## FeMn4Ti5 (P4/mmm, tetragonal)
r2SCAN results
average volume per atom: 13.7 Å³ per atom

## C14H14Cl2N2OZn (P-1, triclinic)
r²SCAN+rVV10 results
average volume per atom: 10.4 Å³ per atom
observed: volume = 11.29 Å³/atom (293 K, diffraction)

## Ag4CaIn2Zn (R-3m, rhombohedral)
r2SCAN results
average volume per atom: 20.5 Å³ per atom

## AgIBr5 (P-1)
r²SCAN+rVV10 results
average volume per atom: 33.9 Å³ per atom

## Ba2HoSbO6 (Fm-3m)
r2SCAN results
average volume per atom: 14.9 Å³ per atom

## CaNpO6Sr2 (P21/c, monoclinic)
r²SCAN+U results
average volume per atom: 15.1 Å³ per atom

## Al9Ca2Y (R-3m, rhombohedral)
r2SCAN results
average volume per atom: 19.9 Å³ per atom

## HLa2N3Ti (Immm, orthorhombic)
r2SCAN results
average volume per atom: 13.7 Å³ per atom

## MnPt2Zn (P4/mmm)
r2SCAN results
average volume per atom: 14.5 Å³ per atom

## Bi2Rh3S2 (I213, cubic)
r2SCAN results
average volume per atom: 20.1 Å³ per atom

## Ir4PdSc5 (P4/mmm, tetragonal)
r2SCAN results
average volume per atom: 16.8 Å³ per atom

## GeNaO5Ta (C2/c, monoclinic)
r2SCAN results
average volume per atom: 12.8 Å³ per atom
observed: volume = 12.84 Å³/atom (diffraction)

## GdIrZn4 (F-43m, cubic)
r2SCAN results
average volume per atom: 15.5 Å³ per atom

## BiCu5Pd6 (Cmmm, orthorhombic)
r2SCAN results
average volume per atom: 14.3 Å³ per atom

## ZrGa6Al (Cmmm)
r2SCAN results
average volume per atom: 17.6 Å³ per atom

## HfCuZn2 (F-43m)
r2SCAN results
average volume per atom: 14.9 Å³ per atom